wurtzite MgS (P6_3mc, hexagonal); LAK; volume: 22.7 Å³/atom; vs observed: MgS (Fm-3m): volume = 17.61 Å³/atom (diffraction)